First-principles data

Task: estimate the MACE-MPA-0 (machine-learned potential) result for ordered W0.5Mo0.5Co3 (No. 187).
Answer: lowest zone-centre optic mode frequency (negative when imaginary) 119.7 cm-1

Task: estimate the AM05 result for LiCa2AgCl6 (No. 146) ((0001)-plane biaxial strain: +1%).
Answer: electron effective mass m* 0.53 m₀

Q: What does SevenNet-l3i5 (machine-learned potential) give for Ta8GaP3 (No. 89)?
A: The atomic volume is 16.0 Å³/atom.

Task: estimate the DFT (PBEsol) result for 6H-SiC (P63mc).
Answer: bulk modulus B_0 222 GPa
In experiments on it, the bulk modulus is 226 GPa (6H polytype, single crystal, 300 K, single-crystal XRD in diamond anvil cell).

Task: estimate the r2SCAN meta-GGA result for Cd4La3CePd8 (No. 166).
Answer: ΔH_f -0.69 eV per atom

Q: What does r2SCAN meta-GGA give for L12 Ni3Ge?
A: The density of states within about 0.2 eV of the Fermi energy is 0.583 states/eV per atom, the ⟨v_F⟩ is 1.506 10⁵ m/s, the G_VRH is 96.18 GPa, the Young's modulus (Voigt–Reuss–Hill average) is 251.0 GPa, the elastic stiffness coefficient c11 is 309.5 GPa and the elastic stiffness coefficient c12 is 167.2 GPa.
In the lab, Ni3Ge (Pm-3m) shows a C11 of 263 GPa (L12) and a C12 of 143 GPa (single crystal).

Task: estimate the DFT (PBEsol) result for Nb5Mo (No. 65).
Answer: atomic volume 17.1 Å³/atom

Q: What does MACE-MPA-0 (machine-learned potential) give for IrMn7 (Fm-3m) (-1% uniaxial strain along [001])?
A: The atomic volume is 11.8 Å³/atom.

Q: What does SevenNet-l3i5 (machine-learned potential) give for Ca2Ag3Ga (No. 166)?
A: The atomic volume is 21.8 Å³/atom.

Task: estimate the r2SCAN+D3(BJ)-ATM result for AlSiGe2C3N (Pm).
Answer: directionally averaged hole effective mass (harmonic mean) 0.550 m₀

Q: What does DFT-LDA give for NiPtAl2 (No. 123) (lattice fixed to that of RhPtAl2)?
A: The density of states within about 0.2 eV of the Fermi energy is 0.462 states/eV per atom, the ⟨v_F⟩ is 6.178 10⁵ m/s and the largest single-site spin moment (m_max) is 0.000 μ_B.

Task: estimate the HSE03 result for ZrAl2N (No. 65).
Answer: calculated band gap E_g 0.00 eV

Q: What does HISS give for C6H10Cl4N4Pt (No. 2) (at a pressure of 0.5 GPa)?
A: The calculated lowest direct band-gap energy E_dir is 4.855 eV.

Q: What does rev-vdW-DF2 give for ZrTaNbWS8 (Cm)?
A: The ΔH_f is -1.17 eV per atom.

Q: What does HSE06 hybrid DFT give for Sr4Zn2N2AsP (Pm)?
A: The calculated band gap E_g is 1.60 eV.

Q: What does r2SCAN meta-GGA give for perovskite ScVO3 (-0.5% uniaxial strain parallel to [010])?
A: The total magnetic moment per atom is 0.40 μB per atom.

Task: estimate the HSE06 hybrid DFT result for NiAs-type MgTe (P63/mmc).
Answer: atomic volume 26.0 Å³/atom
Experiment gives MgTe (P63mc) a volume of 33.00 Å³/atom (diffraction).

Q: What does r2SCAN+D3(BJ) give for ordered In0.625Ga0.375Te0.5Se0.5 (No. 156)?
A: The ΔH_f is -0.50 eV per atom.

Task: estimate the PET-OMat-S (machine-learned potential) result for TaNb5As6 (No. 38) (remark: without LO-TO splitting).
Answer: highest Γ-point phonon frequency 268 cm-1

Q: What does BEEF-vdW give for W (No. 227)?
A: The density of states within about 0.2 eV of the Fermi energy is 1.458 states/eV per atom.

Task: estimate the DFT (PBEsol) result for Au6InSn (No. 65) (remark: without LO-TO splitting).
Answer: highest Γ-point phonon frequency 155 cm-1

Task: estimate the SG4 result for ZnIn2GeAs4 (I-42m).
Answer: G_VRH 29.65 GPa, Young's modulus (Voigt–Reuss–Hill average) 76.62 GPa, elastic stiffness coefficient c11 87.32 GPa, elastic stiffness coefficient c12 47.44 GPa, elastic stiffness coefficient c13 48.81 GPa and elastic stiffness coefficient c33 88.58 GPa

Q: What does AM05 give for YBO2Se (No. 36) (remark: doubtful)?
A: The directionally averaged hole effective mass (harmonic mean) is 0.701 m₀.

Task: estimate the DSH result for Na2MgSnS4 (No. 121).
Answer: calculated lowest direct band-gap energy E_dir 4.098 eV

Task: estimate the PBEsol+SOC result for YTiBr6 (Fm-3m).
Answer: density of states within about 0.2 eV of the Fermi energy 0.697 states/eV per atom, largest single-site spin moment (m_max) 0.858 μ_B and largest single-atom μ_orb (magnitude) 0.066 μ_B

Task: estimate the rev-vdW-DF2 result for SnGe2S3 (P21/m).
Answer: ΔH_f -0.42 eV per atom

Task: estimate the mBEEF result for MgRuGa (No. 63) (remark: doubtful: the average over energy may be far from the value at the Fermi level itself, and can even change the other way).
Answer: density of states within about 0.2 eV of the Fermi energy 0.398 states/eV per atom

Q: What does vdW-DF-C09 give for Sc2PtCu2 (No. 139) (-2.4% uniaxial strain parallel to [110])?
A: The density of states within about 0.2 eV of the Fermi energy is 0.395 states/eV per atom.

Task: estimate the HSE06 hybrid DFT result for HfZrTiSe6 (No. 149).
Answer: calculated lowest direct band-gap energy E_dir 1.394 eV

Q: What does optB88-vdW give for Cd4SnSiO8 (P2/m)?
A: The electron effective mass m* is 0.14 m₀.

Q: What does MACE-MPA-0+D3(BJ) (machine-learned potential) give for 1T-HfSe2 (P-3m1)?
A: The atomic volume is 23.9 Å³/atom.

Q: What does HSE06 hybrid DFT give for Cu2ZnGeTe4 (I-4) (+0.5% uniaxial strain along [001])?
A: The calculated band gap E_g is 0.56 eV.